Simulation summary

Crystal, Space group, Case, Theory, Remark, Atomic volume [Å^3/atom], expt.
HfZrMo2O8, P2/m, -, CHGNet 0.3.0+D3(BJ) (machine-learned potential), -, 10.7, -
CdMnO2, C2/m, +1.6% uniaxial strain along [100], PET-OMat-S (machine-learned potential), -, 12.6, -
ordered Ta0.25Nb0.75P, C2, -1.5% biaxial strain in the (001) plane, DFT-PBEsol, -, 15.2, -
Zr3VC2N2, R3m, -, DFT-r2SCAN, -, 11.7, -
LaTiO2S, P4/mmm, -, DFT-PBEsol, -, 14.8, -
hexagonal close-packed Ag, -, -, DFT-r2SCAN, -, 17.3, volume 17.81 Å³/atom (diffraction)
ordered Sn0.5Ge0.5, F-43m, -, DFT-PBEsol, -, 28.6, -
AgCu4NiSn2, Amm2, -, DFT-PBEsol, -, 14.3, -
IrNiGeSi, Pmc21, -, DFT-PBEsol, -, 13.6, -
β′-AuZn, -, -2.4% biaxial strain in the (001) plane, SevenNet-0 (machine-learned potential), -, 16.4, unstrained AuZn (Pm-3m): volume 16.23 Å³/atom (diffraction)
SiS2-type BeBr2, -, -3% uniaxial strain along [001], PBE+D3(BJ), -, 25.9, unstrained BeBr2 (Ibam): volume 26.77 Å³/atom (diffraction)
HfMoN2, P-3m1, -, DFT-PBE, -, 11.0, -
ordered ZnSi0.5Ge0.5N2, Pc, -, DFT-PBEsol, -, 10.8, -
Hg2Zn3S3Se2, R3m, -, DFT-PBE, -, 24.1, -
NbZrSi2O8, Amm2, at 1.5 GPa, DFT-PBEsol, -, 10.7, -
Sr2FeCuO6, Fm-3m, -1.2% uniaxial strain along [111], CHGNet 0.3.0 (machine-learned potential), -, 11.7, -
AgBiSeTe, R3m, +2.4% biaxial strain in the (11-20) plane, DFT-PBEsol, -, 32.4, -
perite PbBiO2Cl, -, -1% biaxial strain in the (100) plane, DFT-PBEsol, -, 18.8, unstrained PbBiO2Cl (Cmcm): volume 19.49 Å³/atom (diffraction)
ZrNiSi2, P4/mmm, -, WC, -, 14.2, -
wurtzite ZnS, P63mc, -, DFT-r2SCAN, -, 19.6, volume 19.81 Å³/atom (diffraction)
Ti4CN3, Pmmm, -, GFN1-xTB (tight binding), -, 9.4, -
Cu2ZnSnSe4, I-42m, -, DFT-r2SCAN, -, 23.1, volume 22.93 Å³/atom (diffraction)
InGaAsBi, Cm, -, DFT-r2SCAN, -, 30.1, -
cubic SrTiO3, -, +0.5% biaxial strain in the (001) plane, DFT-PBE, -, 12.3, unstrained SrTiO3 (Pm-3m): volume 11.85 Å³/atom (diffraction)
ordered Sc0.5Ga0.5N, R-3m, +1.5% uniaxial strain along [0001], MACE-MPA-0 (machine-learned potential), -, 10.7, -
ordered Sn0.5Ge0.5Se, Pm, -, DFT (LDA), -, 24.1, -
HfO2, P42/nmc, -, DFT-PBE, -, 11.3, HfO2 (P21/c): volume 11.53 Å³/atom (diffraction)
Li2VCrO4, C2/m, -3% uniaxial strain along [001], DFT-PBE, -, 8.7, -
ZrCrN2, P-3m1, -, WC, not the ground state, 10.5, -
ZnGe2SnO5, P3m1, -, rev-vdW-DF2, -, 14.9, -
HfZnO3, R32, +1.5% uniaxial strain along [0001], SevenNet-l3i5 (machine-learned potential), -, 12.1, -
FeInO3, R32, -, DFT-PBEsol, -, 11.3, "FeInO3 (P63/mmc): volume 11.67 Å³/atom (296 K, diffraction)"